MS1 run on scandium antimonide (ScSb) in P63/mmc, starting from the wurtzite structure finished: V/N = 32 Å³ per atom; vs expt.: ScSb (Fm-3m): volume 24.87 Å³/atom (diffraction)
MACE-MPA-0+D3(BJ) (machine-learned potential) run on CsAuSe2 in P4/mbm finished: V/N = 32 Å³ per atom
GGA-PBEsol run on ZrVMo2N4 in P2/m, P2/m-ordered, unlike-pair fraction 67% finished: V/N = 10 Å³ per atom
MACE-MPA-0 (machine-learned potential) run on BaMgAg2Al in I-4m2 finished: V/N = 25 Å³ per atom
PET-OMat-S (machine-learned potential) run on Ba5SnS6 in C2/m, +3% (100) biaxial strain finished: V/N = 33 Å³ per atom
rev-vdW-DF2 run on MoSn3S7Te in P3m1 finished: V/N = 23 Å³ per atom
PET-OMAD-S (machine-learned potential) run on In2ScAl2N5 in I-4m2 finished: V/N = 13 Å³ per atom
PET-OMat-S (machine-learned potential) run on Y2Ir2Co in Immm finished: V/N = 19 Å³ per atom
r2SCAN meta-GGA run on Ti6AlPb in P-6m2 finished: V/N = 18 Å³ per atom
vdW-DF-cx run on antimony oxybromide (SbOBr) in P4/nmm, +1.5% (001) biaxial strain (remark: doubtful: it relaxed to a cell whose proportions differ from the given one's by over 8%) finished: V/N = 20 Å³ per atom
r2SCAN meta-GGA run on Co2HfGe2 in I4/mmm finished: V/N = 14 Å³ per atom
PET-MAD-S 1.6 (machine-learned potential) run on LiNbIrAl in P-42m, -1.6% (100) biaxial strain finished: V/N = 15 Å³ per atom
GFN1-xTB (tight binding) run on In5GaN5As in Cm, +2% (001) biaxial strain finished: V/N = 18 Å³ per atom
HSE06 hybrid DFT run on MgLu2S3 in P-3m1 finished: V/N = 19 Å³ per atom
PET-OMat-S (machine-learned potential) run on Hf9Pd11 in I4/m, under an applied pressure of 4 GPa finished: V/N = 18 Å³ per atom
GGA-PBEsol run on Cu2CdSiO4 in Ama2 finished: V/N = 12 Å³ per atom
GGA-PBEsol run on La4PdPS2 in P2/m finished: V/N = 26 Å³ per atom
HSE06+D3 run on Bi3SbS2Te4 in R3m, -3.6% (0001) biaxial strain finished: V/N = 30 Å³ per atom
r2SCAN+D3(BJ) run on In3Al3S2Te4 in Cm finished: V/N = 31 Å³ per atom
GGA-PBEsol run on Hf2RuIr in Fm-3m finished: V/N = 17 Å³ per atom
GGA-PBEsol run on MgCu2SnSe4 in I-4 finished: V/N = 24 Å³ per atom
GGA-PBEsol run on V5Ge in Cmmm finished: V/N = 13 Å³ per atom
GGA-PBEsol run on AuCu3 in P4/nmm finished: V/N = 13 Å³ per atom; vs expt.: AuCu3 (Pm-3m): volume 13.08 Å³/atom (diffraction)
HSE06 hybrid DFT run on NiAgF4 in Cmmm (remark: doubtful: the cells may be in different spin or electronic states, so their differences needn't come from the stated change) finished: V/N = 14 Å³ per atom
r2SCAN+rVV10 run on La2AgPtGa4Al8 in I4/mmm finished: V/N = 19 Å³ per atom
rev-vdW-DF2 run on LaIr2In2 in I4/mmm finished: V/N = 22 Å³ per atom
r2SCAN+rVV10+SOC run on C22H12Te4 in P-1 finished: V/N = 13 Å³ per atom
r2SCAN+D3(BJ) run on NbNO2F6 in C2/m, under an applied pressure of 0.5 GPa (remark: doubtful) finished: V/N = 13 Å³ per atom
HSE06 hybrid DFT run on Cd4In2AsPN8 in Pm finished: V/N = 14 Å³ per atom
r2SCAN+rVV10 run on Sr2WTiO6 in C2/m finished: V/N = 12 Å³ per atom
PET-OMat-S (machine-learned potential) run on Cu2HgSnS4 in C2 finished: V/N = 22 Å³ per atom
SevenNet-l3i5 (machine-learned potential) run on CaYSe2 in P63/mmc finished: V/N = 25 Å³ per atom